First-principles data

scandium oxide (Sc2O3) in #61 (+3.6% equibiaxial strain in (100)) was studied in DFT (r2SCAN), where its volume per atom equals 12 Å^3/atom. In experiments on unstrained Sc2O3 (Ia-3), the volume is 11.89 Å³/atom (296 K, diffraction).
Within HSE06+D3, C8H14O6Se2 in P-1 is found to have a volume per atom of 9 Å^3/atom.
InGa3AlSb5 in Cm (+1.5% uniaxial strain along [1-100]) was studied in PET-MAD-S 1.6 (machine-learned potential), where its volume per atom equals 30 Å^3/atom.
Within DFT (PBEsol), tin lead oxide (SnPb2O4) in #26 is found to have a volume per atom of 18 Å^3/atom.
LaF2I in #166 was studied in rev-vdW-DF2, where its volume per atom equals 22 Å^3/atom.
NiZnC6N6 in Fm-3m was studied in DFT (PBEsol), where its volume per atom equals 19 Å^3/atom.
Within HSEsol, lanthanum tin germanide (La3Sn4Ge2) in #12 is found to have a volume per atom of 27 Å^3/atom.
the Ba-Sr-La-Cd compound Ba5SrLa2Cd8 in #139 was studied in DFT (PBEsol), where its volume per atom equals 33 Å^3/atom.
ScCuZnAl in F-43m was studied in DFT (r2SCAN), where its volume per atom equals 15 Å^3/atom.
the Mo-Pd compound MoPd4 in #87 (+2% equibiaxial strain in (001)) was studied in DFT (r2SCAN), where its volume per atom equals 15 Å^3/atom.
Within PET-OMat-S (machine-learned potential), CsGeTaS5 in #2 (under an applied pressure of 1 GPa) is found to have a volume per atom of 27 Å^3/atom.
Within TPSS, BaCaSnBiO6 in #216 (under an applied pressure of 6 GPa) is found to have a volume per atom of 15 Å^3/atom.
Within GFN1-xTB (tight binding), Al4As3Sb in #115 is found to have a volume per atom of 23 Å^3/atom.
platinum silicide (Pt5Si3) in #55 was studied in r2SCAN+SOC, where its volume per atom equals 15 Å^3/atom.
Within HSE06+D3, GeH4 in #217 (remark: doubtful: two programs disagree under rev-vdW-DF2) is found to have a volume per atom of 16 Å^3/atom.
Within vdW-DF-C09, manganese iodide (MnI3) in #193 is found to have a volume per atom of 32 Å^3/atom.